Calculated properties

molybdenum mononitride (MoN) (space group #139) by rev-vdW-DF2 → average volume per atom 12 Å^3/atom [measured: MoN (P63mc): volume 10.01 Å³/atom (diffraction)]
Fe4Co3Pd (space group #65) by EAM (force field) → average volume per atom 12 Å^3/atom
Hf4Zr3Sn (space group #25), -0.5% uniaxial strain along [010] by DFT (PBEsol) → average volume per atom 22 Å^3/atom
YRu2Si2 (space group #139), at 12 GPa by DFT (PBEsol) → average volume per atom 15 Å^3/atom
Si3Ge5 (space group Pm), +2% biaxial strain in the (010) plane by GFN1-xTB (tight binding) → average volume per atom 24 Å^3/atom
Mn3Co3In2N2 (space group Pmmm) by DFT (PBEsol) → average volume per atom 11 Å^3/atom
B3 zinc oxide by DFT (PBE) (remark: doubtful) → average volume per atom 12 Å^3/atom [measured: ZnO (P63mc): volume 11.90 Å³/atom (293 K, diffraction)]
In4GaAlP6 (space group Cm), +1.5% uniaxial strain along [100] by PET-MAD-S 1.6 (machine-learned potential) → average volume per atom 24 Å^3/atom
t-tellurium, +1.6% uniaxial strain along [1-100] by PBEsol+D3 → average volume per atom 31 Å^3/atom [measured: unstrained Te (P3121): volume 34.00 Å³/atom (diffraction)]
Cr6Ni16Ge7 (space group #121) by DFT (PBE) → average volume per atom 13 Å^3/atom
Ge2SiC (space group #156), -1.5% biaxial strain in the (0001) plane by PET-MAD-S 1.6 (machine-learned potential) → average volume per atom 16 Å^3/atom
γ-InSe (space group R3m) by DFT (LDA) → average volume per atom 28 Å^3/atom
Mo2STe3 (space group #156), +2% biaxial strain in the (0001) plane by rev-vdW-DF2 → average volume per atom 24 Å^3/atom
PbZn2Se3 (space group Immm) by DFT (PBEsol) → average volume per atom 22 Å^3/atom
SnSiGe2 (space group #160), +2.4% biaxial strain in the (0001) plane by MACE-MPA-0 (machine-learned potential) → average volume per atom 26 Å^3/atom
LaSc (space group #123), -2% biaxial strain in the (001) plane by optB88-vdW → average volume per atom 30 Å^3/atom